## W3CrO12 [P4/mmm]
SevenNet-l3i5 (machine-learned potential) results
volume per atom: 14 Å³ per atom

## GeSi2O6 [C2], -3% uniaxial strain along [100]
PET-MAD-S 1.6 (machine-learned potential) results
volume per atom: 13 Å³ per atom

## tetragonal Pb₂ScSbO₆ [I4/mmm, #139]
DFT-r2SCAN results
volume per atom: 13 Å³ per atom

## W3Ge2Si4 [Cm], +1.5% biaxial strain in the (100) plane
PET-OMat-S (machine-learned potential) results
volume per atom: 15 Å³ per atom

## monoclinic ordered GaP₀.₅As₀.₅ [Cm, #8], -2% biaxial strain in the (100) plane
DFT-r2SCAN results
volume per atom: 21 Å³ per atom

## trigonal ordered Ga₀.₅Al₀.₅N [P3m1, #156], +1.2% biaxial strain in the (0001) plane
PET-OMat-S (machine-learned potential) results
volume per atom: 11 Å³ per atom

## tetragonal ordered GeS₀.₂Te₀.₈ [I4/mmm, #139]
vdW-DF-C09 results
volume per atom: 25 Å³ per atom

## SnPb3Se2Te2 [Pm]
SevenNet-0 (machine-learned potential) results
volume per atom: 33 Å³ per atom

## orthorhombic ordered W₀.₂₅Mo₀.₇₅S₂ [Imm2, #44], +2.4% biaxial strain in the (010) plane
GFN1-xTB (tight binding) results
remark: doubtful: it relaxed to a cell whose proportions differ from the given one's by over 8%
volume per atom: 18 Å³ per atom

## trigonal CuAgCl₂ [P3m1, #156], +2.4% biaxial strain in the (0001) plane
GFN1-xTB (tight binding) results
volume per atom: 24 Å³ per atom

## MgO [Fm-3m], +1% uniaxial strain along [111]
PET-MAD-S 1.6 (machine-learned potential) results
volume per atom: 9 Å³ per atom
experiment: unstrained MgO (Fm-3m): volume = 9.35 Å³/atom (300 K, diffraction)

## cubic KSb₂ [Fd3̄m, #227]
LAK results
volume per atom: 34 Å³ per atom